DFT results

- HfRuP (space group P-62m): GGA-PBEsol N(E) within ~0.2 eV of EF 0.591 states/eV per atom
- Ga2NAs (space group P3m1): r²SCAN volume 16.7 Å³ per atom
- CaPbP (space group P-6m2): AM05 E_f -0.32 eV/atom
- HfNbTi2O8 (space group Pmmm): MACE-MPA-0 (machine-learned potential) E_f -3.14 eV/atom
- hexagonal close-packed elemental lithium: WC lowest zone-center optical phonon frequency (negative if imaginary) 137.8 cm^-1
- PtGe (platinum monogermanide) (space group F-43m): RPBE volume 22.8 Å³ per atom; vs experimental value: PtGe (Pnma): volume = 16.08 Å³/atom (diffraction)
- Pb3S2Se (space group P2/m): HSE theoretical minimum direct band gap 0.653 eV
- BiSbTe3 (space group Cm): PBEsol+D3(BJ) relative energy taking the C2/m atomic ordering with 56% unlike-species pairs as zero 1.017 meV per atom
- TaCr5N6 (space group P-6m2): r²SCAN N(E) within ~0.4 eV of EF 0.671 states/eV per atom
- AuAgZn2 (space group Fm-3m): PET-OMAD-S (machine-learned potential) volume 15.2 Å³ per atom; vs experimental value: volume = 15.60 Å³/atom (diffraction)
- NbSnS2Se2 (space group P3m1): rev-vdW-DF2 volume 22.1 Å³ per atom
- NbMoCN (space group C2), -1% isotropic strain within the (001) plane: SevenNet-0 (machine-learned potential) strain energy Es 2.945 meV per atom, direction-averaged in-plane stress σip (positive for tension) -4.355 GPa
- CuBiOTe (space group P4/nmm), +0.5% isotropic strain within the (001) plane: MS2 volume 19.0 Å³ per atom
- GaAlO3 (space group R32), -3.6% isotropic strain within the (10-10) plane: PBE+SOC strain energy Es 32.13 meV per atom, direction-averaged in-plane stress σip (positive for tension) -15.74 GPa
- MnFe3 (space group P2/m): PW91 net magnetic moment μ 1.82 μ_B/atom
- HfNiSi4 (space group R-3m): MACE-MPA-0 (machine-learned potential) stiffness matrix element C44 77.29 GPa
- Hg6S5Se (space group P3m1): DFT-LDA E_f -0.22 eV/atom
- Lu2ScAlO6 (space group P4/mmm): GGA-PBE (remark: doubtful) directional harmonic mean hole mass ⟨1/mh*⟩⁻¹ 0.693 m_e
- Nb2AsP (space group Imm2): RPBE (remark: doubtful) N(E) within ~0.2 eV of EF 0.201 states/eV per atom
- Ba2AlTaO6 (barium aluminum tantalate) (space group P4/mmm), +2% isotropic strain within the (100) plane: PET-OMat-S (machine-learned potential) volume 13.6 Å³ per atom
- Zr4C3N (space group R-3m): GGA-PBE N(E) within ~0.2 eV of EF 0.167 states/eV per atom
- In4SbAs3 (space group P-43m), +1.12% shear strain between [110] and [001]: GGA-PBE strain energy Es 0.285 meV per atom, shear stress component 0.291 GPa
- Ga3As2Sb (space group P3m1): DFT-LDA incompressibility 66 GPa
- Ti4Al2CO (space group P-3m1): GGA-PBE volume 13.6 Å³ per atom
- Mg2ZrGeO6 (space group Pmm2): MACE-MPA-0+D3(BJ) (machine-learned potential) volume 13.0 Å³ per atom
- CoAuCu (space group P3m1): rSCAN net magnetic moment μ 0.00 μ_B/atom
- HfTiN2 (space group P3m1), uniaxial strain ∥ [1-100]: +1%: GGA-PBE N(E) within ~0.4 eV of EF 0.349 states/eV per atom
- B20 manganese silicide: AM05 theoretical Eg 0.00 eV; vs experimental value: band gap = 0 eV (a metal, no gap)
- Be5CdO6 (space group Cm): r²SCAN theoretical minimum direct band gap 3.153 eV
- Ni3Ru2Al3 (space group Pmm2): GGA-PBE E_f -0.40 eV/atom
- NaGdO2 (space group I4_1/amd), +3% isotropic strain within the (001) plane: PET-OMat-S (machine-learned potential) strain energy Es 14.97 meV per atom, direction-averaged in-plane stress σip (positive for tension) 5.386 GPa
- MgCdInGa3O8 (space group R3m): GGA-PBEsol E_f -1.89 eV/atom